Simulation summary

DFT (r2SCAN) predicts that the (021) face of platinum silicide (Pt3Si) (Pnma) has a surface energy of 1.64 J/m2.
DFT (r2SCAN) gives intermetallic Na3Sc2Pb3 (10-12) (P63/mcm) a surface energy of 0.60 J/m2.
hybrid DFT (HSE06) gives lithium niobium oxide (Li8Nb2O9) (P-1) a theoretical band gap of 4.94 eV.
r²SCANh predicts that Ba16AsP7O24N8 (Cm) has a formation energy of -2.56 eV/atom.
DFT (r2SCAN) gives intermetallic CoNi8 (P-3m1) a density of 9.26 g/cm³, an energy above competing phases of 8 meV/atom, a cohesive energy of 4.66 eV/atom and a states at Fermi level of 1.14 per eV per atom.
the study of a defect (r²SCAN, against HSE06's band edges, with one trapped carrier's self-interaction removed) gives a Cu_{Ga} center in CuAu-type In0.5Ga0.5P a defect's formation energy in mid-gap, under the growth that favours it of 1.03 eV.
DFT (r2SCAN) gives a V_{Se}^{0} center in thallium erbium selenide (Tl3ErSe3) (R-3) (remark: 4f moments left out) a change of the net moment by a vacancy of 0.00 μB.
DFT (r2SCAN) gives the (001) surface of La3Pt4Zn4 (Immm) a surface energy of 1.16 J/m2.
DFT (r2SCAN) gives HfRu3B (Pm-3m) a formation energy of -0.52 eV/atom.
Experiment gives BaCuScS3 (Cmcm) a band gap of 2.06 eV (powder, diffuse reflection spectroscopy). an optimally tuned hybrid with spin-orbit coupling gives barium copper scandium sulfide (BaCuScS3) (Cmcm) a theoretical band gap of 2.16 eV.
DFT (r2SCAN) gives ZrNiAl-type TbPdAl (remark: 4f moments left out) a net magnetic moment of 0.00 μB/atom.
DFT (r2SCAN) gives NdPdSn (Pnma) a formation energy of -0.97 eV/atom.